First-principles data

VSi5C6 (space group #115), +0.75% uniaxial strain parallel to [001]
functional: GGA-PBEsol
mean transverse strain: -0.212 %

wurtzite InAs (space group P63mc), -0.5% biaxial strain in the (11-20) plane
functional: GFN1-xTB (tight binding)
volume: 28 Å³/atom
experiment: unstrained InAs (F-43m): volume = 27.79 Å³/atom (diffraction)

Al3As2Sb (space group #156)
functional: PET-OMAD-S (machine-learned potential)
remark: without LO-TO splitting
highest zone-center phonon: 354 cm-1

WReSe4 (space group #187)
functional: rev-vdW-DF2
lattice constant a: 3.302 Å
lattice constant c: 12.94 Å
density: 9.322 g/cm³
mean distance to the nearest neighbour: 2.540 Å

ordered InSe0.5S0.5, sheet
functional: GGA-PBEsol
remark: doubtful
computed band gap: 1.7 eV

ScInO3 (space group #155), (0001) in-plane biaxial strain of -4.5%, no out-of-plane cell relaxation
functional: GGA-PBEsol
energy relative to the unstrained cell: 78.98 meV/atom
mean in-plane stress, positive in tension: -24.78 GPa

MgZnSi2N4 (space group P21), -4.5% uniaxial strain along [001]
functional: PBE+D3(BJ)
remark: doubtful
hole mass (harmonic mean over directions): 1.439 m_e

HfSSe (space group P3m1), +1.5% uniaxial strain along [1-100], other dimensions held
functional: PBE+D3(BJ)
energy relative to the unstrained cell: 1.985 meV/atom
uniaxial stress, positive in tension: 1.928 GPa